Computed values

Ca4Zr3O10 (I4/mmm) (at 6 GPa) was studied in DFT (r2SCAN), where its volume equals 13.6 Å³ per atom.

GeHgSe4Sr (Ama2) (P = 1 GPa) was studied in DFT-PBEsol, where its hole mass (harmonic mean over directions) equals 0.528 m_e.

AuF6Ta (P4_2/mcm) was studied in SG4, where its mean electron effective mass equals 0.69 electron masses.

Within hybrid DFT (HSE06), Sr2TeSe2 (I4/mmm) (at 1 GPa) is found to have a change in volume of -2.680 %.

Within PBEsol+DMFT, Mn2CuPdNi2 (P4/mmm) (at 4 GPa) is found to have a largest lasting moment of a d shell in the paramagnet of 3.758 μB and a largest instantaneous moment of a d shell of 3.872 μB.

Hg8Mn3Nb (P3m1) (P = 10 GPa) was studied in DFT-PBEsol, where its volume equals 18.8 Å³ per atom.

Within LAK, As4La2MnPt3 (P-4m2) (NM calculation) is found to have a density of states within about 0.4 eV of the Fermi level of 0.453 states/eV per atom.

Within DFT-PBEsol, Cd2HgZnS4 (Cm) is found to have a calculated smallest direct gap of 0.638 eV.

Within DSH, Mg2N4SiSn (I-42m) (+1% uniaxial strain parallel to [001]) is found to have a calculated band gap of 3.23 eV.

N3Zr4 (R3m) (ε_biax = -1.6% in the (0001) plane) was studied in DFT (r2SCAN), where its lattice constant a equals 3.185 Å, its lattice constant c equals 32.41 Å, its density equals 7.120 g/cm³, its mean distance to the nearest neighbour equals 2.260 Å, its shortest distance from Zr to its first shell of neighbours equals 2.232 Å and its longest distance from Zr to its first shell of neighbours equals 2.332 Å.

PSi (P-3m1) was studied in HSE06+D3(BJ), where its calculated smallest direct gap equals 2.670 eV. In experiments on PSi (Cmc21), the band gap is 1.71 eV.

Hg4Zn4Se7Te (P3m1) was studied in hybrid DFT (HSE06), where its calculated band gap equals 0.00 eV.

NaAuCl4 (C2/c) was studied in DFT (r2SCAN), where its calculated band gap equals 1.89 eV.

Within hybrid DFT (HSE06), Ba5In8La2Sr (I4/mmm) is found to have a volume of 36.1 Å³ per atom.

FeRh4 (R-3m) was studied in DFT (r2SCAN) (remark: doubtful), where its volume equals 13.5 Å³ per atom.

Within DFT-PBEsol, rock-salt NpSe is found to have a lattice constant a of 5.689 Å, a density of 11.40 g/cm³ and a mean distance to the nearest neighbour of 2.845 Å. In experiments on NpSe (Fm-3m), a = 5.805 Å (NaCl type, 298 K).